| formula | symmetry | case | experiment | theory | remark | result |
|---|---|---|---|---|---|---|
| hexagonal CoPt | #194 | - | - | PET-OMat-S (machine-learned potential) | without LO-TO splitting | ω_max(Γ) 230 cm^-1 |
| trigonal Mo7CrN8 | #156 | +3.6% biaxial strain in the (0001) plane | - | SevenNet-l3i5 (machine-learned potential) | - | E_strained − E_unstrained 32.15 meV atom⁻¹; average in-plane stress (σ_xx + σ_yy)/2 (tensile > 0) 13.64 GPa |
| trigonal ordered Mg0.5Cd0.5Te | #156 | - | - | GGA-PBEsol | - | orientationally averaged effective hole mass (harmonic average) 0.296 m0 |
| monoclinic Ge6SSe3Te2 | #12 | at 1.5 GPa | - | r²SCAN | - | longest Te bond length in the first coordination shell 2.951 Å; volume change -2.877 % |
| RuCo2NiSi8 | P2/m | -1% biaxial strain in the (001) plane | - | GGA-PBEsol | - | lattice parameter a 6.581 Å; lattice parameter b 3.763 Å; c 6.700 Å; density 5.336 g/cm³; mean NN distance 2.301 Å; minimum distance from Co to its nearest neighbors 2.264 Å |
| orthorhombic CsAg2Cl3 | #63 | - | - | r²SCAN | - | average volume per atom 31 Å^3/atom |
| TiTaSiGe | Pmmm | - | - | GGA-PBEsol | - | lattice parameter a 3.573 Å; lattice parameter b 4.591 Å; c 7.519 Å; density 8.874 g/cm³; mean NN distance 2.578 Å; minimum distance from Ta to its nearest neighbors 2.621 Å |
| cubic GeS | #225 | on the lattice of GeSe | unstrained GeS (orthorhombic layered alpha-GeS, Pnma): band gap 1.56 eV (300 K, optical absorption) | HSE | - | calculated bandgap energy 0.7 eV |
| orthorhombic ZrTaNbN3 | #44 | - | - | r²SCAN | - | average volume per atom 11 Å^3/atom |
| trigonal ordered Sn0.5Ge0.5S2 | #156 | - | - | HSE | - | calculated lowest direct band-gap energy E_dir 1.779 eV |
| rhombohedral Cu3Zn2O5 | #166 | - | - | DFT-LDA | doubtful: it includes the strain energy of another functional's geometry | E_form -1.1 eV atom⁻¹ |
| trigonal Te | P3121 | - | bulk modulus 23 GPa (298 K) | r²SCAN+D3(BJ) | - | compression modulus 22 GPa |
| rhombohedral HfSiC2 | #160 | +1.5% biaxial strain in the (0001) plane | - | GGA-PBE | - | calculated bandgap energy 1.3 eV |
| tetragonal Ti5C2N3 | #139 | +1% biaxial strain in the (110) plane | - | GGA-PBE | - | density of states within about 0.2 eV of the Fermi energy 0.343 states/eV per atom; E_strained − E_unstrained 3.763 meV atom⁻¹; average in-plane stress (σ_xx + σ_yy)/2 (tensile > 0) 5.826 GPa |
| tetragonal ZrVSe4 | #123 | - | - | GGA-PBEsol | - | E_form -0.7 eV atom⁻¹ |
| InSbSe3 | R3m | at 8 GPa | - | PET-OMAD-S (machine-learned potential) | - | average volume per atom 22 Å^3/atom |
| Hf3Nb2Te10 | P-3m1 | - | - | PBE+D3(BJ) | - | E_form -0.6 eV atom⁻¹ |
| TiCrO3 | R3c | - | - | DFT-LDA | doubtful: it includes the strain energy of another functional's geometry | E_form -2.8 eV atom⁻¹ |
| trigonal Cu2Fe2Nb2O9 | #165 | - | - | PBE+U | - | highest spin moment of any atom 4.220 μB |
| trigonal ordered Ge0.75Si1.25C | #156 | at 4.5 GPa | - | GGA-PBE | doubtful: the k-mesh, or the interpolation on it, may be too coarse | volume change -5.385 % |
| Ga3AlAs4 | P-4m2 | -1% biaxial strain in the (001) plane | - | PET-OMat-S (machine-learned potential) | - | average volume per atom 23 Å^3/atom |
| rhombohedral BiSb3Se3Te3 | #160 | at 6 GPa | - | LDA (VWN) | - | calculated bandgap energy 0.0 eV |
| trigonal ordered In0.5Ga0.5Sb0.5As1.5 | #156 | - | - | GGA-PBE | without LO-TO splitting | ω_max(Γ) 221 cm^-1 |
| cubic perovskite AgTaO3 | - | -1% biaxial strain in the (001) plane | - | GGA-PBEsol | - | calculated lowest direct band-gap energy E_dir 2.081 eV |